{"formula": "Sc4Zr8N15", "sg": "C2/m", "xc": "r2SCAN", "V/N [Å^3/atom]": 13.1}
{"formula": "Ni₁₅O₁₆", "sg": "I4/mmm, no. 139", "xc": "r2SCAN+U", "V/N [Å^3/atom]": 9.3}
{"formula": "Ti2Co5Al", "sg": "I41/amd", "xc": "r2SCAN", "V/N [Å^3/atom]": 12.3}
{"formula": "platinum dioxide", "sg": "Pa3̄, no. 205", "xc": "B3LYP", "V/N [Å^3/atom]": 10.1}
{"formula": "RbPtGa₂", "sg": "R3̄m, no. 166", "xc": "r2SCAN+rVV10", "V/N [Å^3/atom]": 28.9}
{"formula": "m-lithium zirconate", "xc": "r2SCAN", "V/N [Å^3/atom]": 10.1}
{"formula": "MgPdPtPb", "sg": "Cmcm", "xc": "PBEsol", "V/N [Å^3/atom]": 18.1}
{"formula": "Ca₁₆Hf₁₅TeO₄₈", "sg": "P1, no. 1", "xc": "r2SCAN", "V/N [Å^3/atom]": 12.8}
{"formula": "Sr₂PdO₃", "sg": "Immm, no. 71", "xc": "r2SCAN", "V/N [Å^3/atom]": 15.1, "expt.": "volume 15.05 Å³/atom (diffraction)"}
{"formula": "Cu₃Pa₇O₁₉", "sg": "P6₃/m, no. 176", "xc": "r2SCAN", "V/N [Å^3/atom]": 15.1}
{"formula": "Al₂SnTe", "sg": "I4̄2d, no. 122", "xc": "r2SCAN+rVV10", "V/N [Å^3/atom]": 30.0}
{"formula": "CsCdAl₂As₃", "sg": "Ama2, no. 40", "xc": "r2SCAN+rVV10", "V/N [Å^3/atom]": 26.6}